Computed values

Formula; Space group; System; measured; Theory; Remark; Result
HfZrSnS6; Cm; -; -; mBEEF; doubtful: it includes the strain energy of another functional's geometry; E_mix (ref. Hf₂SnS₆ and Zr₂SnS₆, both C2/m) 0.713 meV/atom
FeSb₂; I4/mcm; -; FeSb2 (Pnnm): volume = 20.32 Å³/atom (diffraction); HISS; doubtful; mean atomic volume 21.5 Å^3/atom
CsLi₂As; R3̄m; -; -; GGA-PBEsol; -; "reciprocal of the direction-averaged inverse hole effective mass 0.351 m0; isotropic shear modulus μ (Hill approximation) 13.63 GPa; aggregate Young's modulus Y (VRH) 33.42 GPa; C11 65.01 GPa; C12 9.70 GPa"
MgZn₅S₂Se₂Te₂; C2; -; -; r²SCAN; -; mean atomic volume 24.0 Å^3/atom
Ga₂SbS₄; I4/m; +2.4% biaxial strain in the (001) plane; -; GGA-PBEsol; -; mean atomic volume 23.4 Å^3/atom
Y2GeMoO8; I-4; -; -; r²SCAN; -; E_form -2.91 eV atom⁻¹
ordered ScBr₀.₅Cl₂.₅; P1; -; -; r²SCAN+D3(BJ); doubtful; electron band mass 3.11 m0
K₂Bi₂O₂SSe; P4mm; -; -; GGA-PBEsol; -; electron band mass 0.22 m0
SrS₂O₆; R3; -; -; rVV10; -; "C44 1.95 GPa; Poisson's ratio (Voigt–Reuss–Hill average) 0.316"
Hf₃FeCo₂Pt₆; C2/m; -; -; r²SCAN; -; E_form -0.83 eV atom⁻¹
VMoC₂; R3m; -; -; HSE12s; -; lowest zone-center optical phonon frequency (negative if imaginary) 224.3 cm^-1
CuGaSi₂O₆; R32; -; -; r²SCAN; -; E_form -2.01 eV atom⁻¹
Ga2Al3As5; Cm; at 4 GPa; -; r²SCAN; -; lowest zone-center optical phonon frequency (negative if imaginary) 73.61 cm^-1
SrAg₂PbCl₆; R3̄; +0.75% uniaxial strain along [1-100]; -; HSE; doubtful: the k-points may have missed a band edge, or a crossing of bands; computed energy band gap 4.63 eV
In₃Ga₂Tl₂P₇; R3m; -; -; r²SCAN; -; "mass density 5.340 g/cm^3; average distance from each atom to its closest neighbor 2.487 Å; lattice parameter a 4.109 Å; unit-cell edge length c 70.78 Å; average of the 4 shortest interatomic distances from the Tl site 2.573 Å"
HfZrSSe₂Te; P1; -; -; r²SCAN+D3(BJ); -; mean atomic volume 26.6 Å^3/atom
LuCr₂Si₂; I4/mmm; -; -; GGA-PBEsol; without LO-TO splitting; top zone-centre optical mode 450 cm^-1
ZnY₂F₈; C2/m; -; -; HSE06+BSE; -; "binding energy of the lowest zero-momentum exciton 2.578 eV; refractive index at 589 nm including excitonic effects 1.602"
Ni2AgIn; P4/mmm; -; -; HSE; -; lowest zone-center optical phonon frequency (negative if imaginary) 96.92 cm^-1
Sr4Cl3FAt4; I-42m; -; -; r²SCAN+D3(BJ); -; mean atomic volume 31.6 Å^3/atom
CuGaSn2O6; R3; -; -; rVV10+U; -; N(E) within ~0.2 eV of E_F 0.463 states/eV per atom
TaP; P6̄2m; -; -; HSE; -; lowest zone-center optical phonon frequency (negative if imaginary) 42.24 cm^-1
CsKH₂I₄; I422; -; -; r²SCAN; without LO-TO splitting; top zone-centre optical mode 756 cm^-1
ordered ZnSe₀.₁₂₅Te₀.₈₇₅; P3m1; -; -; HSE; -; "lattice parameter a 4.301 Å; unit-cell edge length c 28.26 Å; mass density 5.485 g/cm^3; average distance from each atom to its closest neighbor 2.622 Å; shortest Zn–neighbor distance in the first coordination shell 2.478 Å; maximum first-shell Zn–neighbour separation r_max 2.670 Å"
InAl4PAs4; R3m; +0.75% uniaxial strain along [0001]; -; GGA-PBEsol; without LO-TO splitting; top zone-centre optical mode 424 cm^-1
InAl₅As₃P₃; P3m1; -; -; SevenNet-l3i5 (machine-learned potential); -; "isotropic shear modulus μ (Hill approximation) 31.77 GPa; aggregate Young's modulus Y (VRH) 82.40 GPa; C11 118.5 GPa; C12 46.66 GPa; C13 38.09 GPa; C33 126.0 GPa"
Ga₄BNP₄; R3m; -; -; r²SCAN; -; E_form -0.28 eV atom⁻¹
ordered Sn₀.₂Si₀.₄Ge₀.₄; Cm; at 1 GPa; -; HSE; -; mean atomic volume 23.5 Å^3/atom
H₂InBr₅; P1; -; -; DD-r²SCANH; -; computed energy band gap 5.49 eV
InGaAl2P2Sb2; Pm; -; -; LAK; -; electron band mass 0.17 m0
V₃Ru; Immm; -; -; GGA-PBEsol; -; "electron-phonon interaction constant lambda 0.310; electronic mean free path at T = 300 K 10.66 nm"
BaAg₂SnS₄; I222; -3.6% uniaxial strain along [010]; -; WC; -; computed smallest direct gap 1.148 eV